DFT results

We ran LDA on ScTa2Sn4 (I4/mmm) and found that its DOS within ~0.2 eV of E_F is 0.719 states/eV per atom.
We ran HSE06 on Mg2TaS3 (P-3m1) and found that its DOS within ~0.2 eV of E_F is 0.202 states/eV per atom.
We ran rSCAN on Pd7PbP2 (I4/mmm) (+1.2% isotropic strain within the (001) plane) (remark: doubtful) and found that its DOS within ~0.2 eV of E_F is 0.432 states/eV per atom.
We ran rMS-RPBEl on HfPdRuGa (F-43m) and found that its DOS within ~0.2 eV of E_F is 0.646 states/eV per atom and its ⟨v_F⟩ is 4.118 10⁵ m/s.
When Cr2Rh3 (I4/mmm) (shear strain of +4.5% between the [110] and [001] directions) is calculated with LDA, the DOS within ~0.2 eV of E_F is 1.019 states/eV per atom.
We ran HSE06 on TaNiGa2 (P4/mmm) and found that its DOS within ~0.2 eV of E_F is 0.337 states/eV per atom.
We ran BEEF-vdW on CaLaPd2As2 (P-3m1) and found that its DOS within ~0.2 eV of E_F is 0.274 states/eV per atom.
We ran r2SCAN+rVV10 on CrV3P4 (Pm) (-1% isotropic strain within the (001) plane) (remark: doubtful: the average over energy may be far from the value at the Fermi level itself, and can even change the other way) and found that its DOS within ~0.2 eV of E_F is 0.510 states/eV per atom.
We ran PBEsol on ZrPtAl (P-62m) (ε = -3% along [1-100], all other strain components zero) (remark: doubtful: the average over energy may be far from the value at the Fermi level itself, and can even change the other way) and found that its DOS within ~0.2 eV of E_F is 0.614 states/eV per atom.
When BaAgAl2 (R-3m) (on the lattice of BaAgZn2) is calculated with r2SCAN, the DOS within ~0.2 eV of E_F is 0.787 states/eV per atom and the ⟨v_F⟩ is 3.925 10⁵ m/s.
We ran PBEsol on Pt2NiAg3 (C2/m) (constrained to the Pt2NiCu3 lattice) and found that its DOS within ~0.2 eV of E_F is 0.524 states/eV per atom, its Voigt–Reuss–Hill shear modulus is 117.8 GPa, its aggregate Young's modulus Y (VRH) is 324.0 GPa, its isotropic Poisson ratio (VRH) is 0.375, its polycrystalline longitudinal elastic wave velocity v_l is 5.884 km/s and its speed of sound (shear waves, polycrystal) is 2.628 km/s.
We ran PBEsol on V2MoCrN4 (P-6m2) and found that its DOS within ~0.2 eV of E_F is 0.479 states/eV per atom, its Voigt–Reuss–Hill shear modulus is 250.9 GPa, its aggregate Young's modulus Y (VRH) is 611.9 GPa, its elastic stiffness constant C11 is 644.6 GPa, its elastic stiffness constant C12 is 177.9 GPa and its elastic stiffness constant C13 is 203.3 GPa.
We ran LDA on Ta7Mo (I4/mmm) (+1.5% biaxial strain in the (001) plane) and found that its DOS within ~0.2 eV of E_F is 1.219 states/eV per atom.
We ran v2-sregTM on Ti2Pd7 (C2/m) and found that its DOS within ~0.2 eV of E_F is 0.707 states/eV per atom.
We ran PBEsol on TiW2Ga3 (Cmmm) and found that its DOS within ~0.2 eV of E_F is 0.562 states/eV per atom.
We ran HSE06 on BaNi3Si (P4/nmm) and found that its DOS within ~0.2 eV of E_F is 0.339 states/eV per atom.
When FeAl (iron monoaluminide) (Pnma) is calculated with PBEsol, the DOS within ~0.2 eV of E_F is 0.739 states/eV per atom, the spin polarization near the Fermi level is -40.28 % and the maximum atom-resolved spin moment is 1.863 μ_B. Measurements on FeAl (Pm-3m) find an ordered moment of 0 μB (for Fe).
When Y2RePt3Si4 (P-4m2) (+4.5% isotropic strain within the (001) plane) is calculated with r2SCAN, the DOS within ~0.2 eV of E_F is 0.369 states/eV per atom, the energy relative to the unstrained structure is 52.94 meV/atom and the average in-plane stress (tensile positive) is 10.65 GPa.
We ran r2SCAN+SOC on InMn2Rh3 (P4/mmm) and found that its DOS within ~0.2 eV of E_F is 0.677 states/eV per atom, its maximum atom-resolved spin moment is 3.872 μ_B and its max. abs. orbital moment on a single atom is 0.016 μ_B.
We ran OFR2 on SnZrSe2Te2 (C2/m) and found that its DOS within ~0.2 eV of E_F is 0.460 states/eV per atom.
We ran PBEsol+SOC on AuCu3-type UPb3 (Pm-3m) (remark: not the ground state; doubtful) and found that its DOS within ~0.2 eV of E_F is 1.611 states/eV per atom, its maximum atom-resolved spin moment is 1.683 μ_B and its max. abs. orbital moment on a single atom is 2.934 μ_B. When UPb3 (Pm-3m) is measured, the ordered moment is 1.7 μB (polycrystal, for U, 4.2 K, powder neutron diffraction).
When V2Au (C2/m) is calculated with HSE06, the DOS within ~0.2 eV of E_F is 0.630 states/eV per atom.
We ran HSE06 on VMo5Sn2 (P-4m2) and found that its DOS within ~0.2 eV of E_F is 0.449 states/eV per atom.
We ran PBEsol on MgZnSSe (P2/m) (under 9 GPa) and found that its DOS within ~0.2 eV of E_F is 0.158 states/eV per atom.
When TaPt2S4Te2 (C2/m) (+1.5% isotropic strain within the (001) plane) is calculated with HSE06 (remark: doubtful: the run may have ended in a false, metastable or unconverged electronic or spin state), the DOS within ~0.2 eV of E_F is 0.276 states/eV per atom.
We ran AM05 on delafossite PdCoO2 and found that its DOS within ~0.2 eV of E_F is 0.256 states/eV per atom and its ⟨v_F⟩ is 3.470 10⁵ m/s.
When B5NAs2Sb2 (R3m) is calculated with HSE06, the DOS within ~0.2 eV of E_F is 0.046 states/eV per atom.
When MgNbPt2 (P4/mmm) is calculated with HSE06, the DOS within ~0.2 eV of E_F is 0.239 states/eV per atom.
We ran PBEsol on Mo3Pt5 (P4/mmm) and found that its DOS within ~0.2 eV of E_F is 0.723 states/eV per atom.
We ran HISS on Pt5Ni2 (I4/mmm) (uniaxial strain ε = +0.5% along [110]) (remark: doubtful: the cells may be in different spin or electronic states, so their differences needn't come from the stated change) and found that its DOS within ~0.2 eV of E_F is 0.458 states/eV per atom, its spin polarization near the Fermi level is -48.61 % and its maximum atom-resolved spin moment is 1.021 μ_B.
We ran r2SCAN on V6MoFe (Pm-3) and found that its DOS within ~0.2 eV of E_F is 0.999 states/eV per atom and its energy relative to the P4/mmm phase is 69.71 meV/atom.
When HfGe (P63/mmc) is calculated with TPSS, the DOS within ~0.2 eV of E_F is 0.360 states/eV per atom and the ⟨v_F⟩ is 5.054 10⁵ m/s.